LDA predicts that As2 Ga3 P1 (space group P3m1) (remark: doubtful: it includes the strain energy of another functional's geometry) has a formation energy of -0.33 eV/atom.
LAK predicts that the manganese iron germanide Mn₃FeGe₄ (space group R3) (remark: doubtful: it includes the strain energy of another functional's geometry) has a formation energy of 0.14 eV/atom.
r2SCAN gives Ge2 Sb1 Sc1 Te5 (space group P3m1) (remark: doubtful: it includes the strain energy of another functional's geometry) a formation energy of -0.43 eV/atom.
PBEsol gives In3GaSe4 (space group I-42m) a formation energy of -0.44 eV/atom.
r2SCAN gives Cu1 Ge1 In2 O6 (space group P6̄m2) a formation energy of -1.48 eV/atom.
Measurements on KNbO3 (orthorhombic perovskite, Amm2) find a formation enthalpy of -1336 kJ/mol (powder, 298 K, oxide melt solution calorimetry with thermochemical cycle). PBEsol gives KNbO3 (space group Pm-3m) (remark: doubtful: it includes the strain energy of another functional's geometry) a formation energy of -2.60 eV/atom.
PBE gives the yttrium niobium oxide YNbO₄ (space group P2/c) (remark: doubtful: it includes the strain energy of another functional's geometry) a formation energy of -3.14 eV/atom.
Experiment gives Ni3C (hexagonal, R-3c) a formation enthalpy of 36 kJ/mol (298 K). SevenNet-0 (machine-learned potential) gives rhombohedral Ni₃C a formation energy of 0.03 eV/atom.
PBE+U predicts that the lithium lead vanadium fluoride LiPbVF₆ (space group P3̄1c) has a formation energy of -3.07 eV/atom.
PBEsol gives ordered ScGa₀.₅Al₀.₅O₃ (space group R3) a formation energy of -3.06 eV/atom.
PET-OMat-S (machine-learned potential) gives C1 Hf1 N2 Ti2 (space group P3̄m1) a formation energy of -1.52 eV/atom.
PBE gives the hafnium chromium nitride HfCrN₂ (space group Pmm2) a formation energy of -0.88 eV/atom.